| crystal | symmetry | case | observed | theory | remark | ω_max(Γ) [cm-1] |
|---|---|---|---|---|---|---|
| WSeTe | - | 2D form | - | PBE | without LO-TO splitting | 273 |
| HfZrO4 (hafnium zirconate) | P-4m2, tetragonal | - | - | vdW-DF-cx | without LO-TO splitting | 658 |
| HfTeF2 | P4/mmm, tetragonal | biaxial ε∥ = +1%, (001) plane | - | PET-MAD-S 1.6 (machine-learned potential) | without LO-TO splitting | 353 |
| Ir4Mn3Al | Im-3m | - | - | PBEsol | without LO-TO splitting | 320 |
| PbTi2SnO6 | Fm-3m | - | - | PET-OMat-S (machine-learned potential) | without LO-TO splitting | 779 |
| GeSi3 | P-4m2 | +2% biaxial strain in the (100) plane, other dimensions held | Si0.75Ge0.25 (diamond-type random alloy, Fd-3m): highest zone-centre phonon = 502 cm⁻¹ (film, 300 K, Raman scattering) | PBEsol | without LO-TO splitting | 470 |
| WSSe | Pm, monoclinic | (001) biaxial strain, ε∥ = -3.6%, ε⊥ = 0 | WSSe (Janus 2H-type monolayer, P3m1): highest zone-centre phonon = 423 cm⁻¹ (monolayer, 10 K, Raman) | PBE+D3(BJ) | without LO-TO splitting | 435 |
| Hf2MoTiO8 | Pmm2, orthorhombic | - | - | SevenNet-l3i5 (machine-learned potential) | without LO-TO splitting | 745 |